DFT results

crystal & space group & case & functional & remark & result & experiment \\
\hline
Ga$_3$PAsSb & P3m1 & - & PBE+D3 & - & ΔE$_f$ -0.28 eV/atom & - \\
rock-salt LaP & Fm-3m & +1.2% shear strain between [110] and [001] & AM05 & doubtful & electronic density of states near the Fermi level (within about 0.2 eV) 0.119 states/eV per atom & - \\
Sb$_2$Cr$_4$O$_{11}$ & C2/m & - & PBE+U & - & largest on-site spin moment 2.470 μB & - \\
indium antimonide-I & - & - & DFT (PBEsol) & without LO-TO splitting & ω$_{max}$(Γ) 173 cm^-1 & highest zone-centre phonon 179.5 cm⁻¹ (300 K, THz-TDS and far-FTIR reflectivity) \\
ZnTe (zinc telluride) & P6$_3$mc & - & DFT (PBE) & - & ρ$_{calc}$ 5.421 g/cm³; mean nearest-neighbour distance 2.676 Å; lattice constant a 4.370 Å; lattice constant c 21.45 Å; mean Te-site bond distance (CN = 4) 2.678 Å & ZnTe (F-43m): density 5.72 g/cm³ \\
TaWN$_2$ & Pmm2 & - & DFT (PBE) & - & volume 10.6 Å³/atom & - \\
ordered Sc$_{0.5}$Al$_{0.5}$N & R-3m & at 12 GPa & DFT (PBEsol) & - & volume 9.3 Å³/atom & - \\
TaOSe & Cmmm & - & LAK & doubtful: it includes the strain energy of another functional's geometry & ΔE$_f$ -1.63 eV/atom & - \\
ordered Sc$_{0.5}$In$_{0.5}$N & P4/mmm & - & WC & - & ΔE$_f$ -0.90 eV/atom & - \\
ordered PbS$_{0.5}$Se$_{0.5}$ & P4/mmm & -2% [001] uniaxial strain & MACE-MPA-0 (machine-learned potential) & without LO-TO splitting & ω$_{max}$(Γ) 105 cm^-1 & - \\
ordered Ge$_{0.25}$Si$_{0.75}$C & R3m & at 15 GPa & MACE-MPA-0 (machine-learned potential) & - & volume 10.2 Å³/atom & - \\
PbBaZr$_2$O$_6$ & P4/mmm & -1% [100] uniaxial strain & DFT (PBEsol) & - & E$_{strained}$ − E$_{unstrained}$ 1.434 meV atom⁻¹; longitudinal stress in uniaxial tension (+) or compression (−) -2.951 GPa & - \\
In$_6$CrSn$_2$O$_9$ & Fm-3m & - & PBE+U & - & volume 17.1 Å³/atom & - \\
Re$_3$Mn$_3$In$_2$C$_2$ & P-4m2 & - & PET-OMat-S (machine-learned potential) & not the ground state & lowest zone-center optical phonon frequency (negative if imaginary) 70.74 cm^-1 & - \\
InSe (indium monoselenide) & I4/mcm & - & DFT (PBEsol) & - & lowest zone-center optical phonon frequency (negative if imaginary) -35.03 cm^-1 & - \\
SnSiO4 & P21 & -1.5% biaxial strain in the (010) plane & PET-MAD-S 1.6 (machine-learned potential) & - & E$_{strained}$ − E$_{unstrained}$ 1.218 meV atom⁻¹; average of the two in-plane principal stresses (tension taken as positive) -0.912 GPa & - \\
ordered Hf$_{0.75}$Zr$_{0.25}$O$_2$ & P-4m2 & biaxially strained by -2% in the (100) plane & DFT (PBE) & doubtful & hole conductivity effective mass (directional harmonic mean) 1.566 m0 & - \\
SnPbSi$_6$ & R3m & biaxially strained by -0.5% in the (0001) plane & PET-MAD-S 1.6 (machine-learned potential) & - & volume 23.8 Å³/atom & - \\
AgCuSc2S4 & I-4 & - & MACE-MPA-0 (machine-learned potential) & - & isotropic shear modulus μ (Hill approximation) 10.22 GPa; isotropic Young's modulus in the Voigt–Reuss–Hill (VRH) scheme 28.97 GPa; elastic stiffness coefficient c$_{11}$ 64.14 GPa; elastic stiffness coefficient c$_{12}$ 52.58 GPa; elastic stiffness coefficient c$_{13}$ 57.16 GPa; elastic stiffness coefficient c$_{33}$ 73.55 GPa & - \\
Sr$_2$TiMnO$_6$ & P4/mmm & -1% [100] uniaxial strain & DFT-LDA & not the ground state & net spin moment 0.30 Bohr magnetons per atom & - \\
ordered GeSe$_{0.5}$Te$_{0.5}$ & P4/mmm & at 1.5 GPa & DFT (PBEsol) & without LO-TO splitting & ω$_{max}$(Γ) 115 cm^-1 & - \\
WMoSe4 & Pmmn & - & PBE+D3(BJ) & - & maximum first-shell bond length around tungsten 2.533 Å & - \\
CsCl-type MgPd & - & - & SevenNet-l3i5 (machine-learned potential) & - & ΔE$_f$ -0.73 eV/atom & - \\
zinc-blende ZnSe & F-43m & +2% [111] uniaxial strain, lateral dimensions fixed & B3PW91 & - & calculated band-gap energy 2.40 eV & unstrained ZnSe (zincblende, F-43m): band gap 2.82 eV (0 K) \\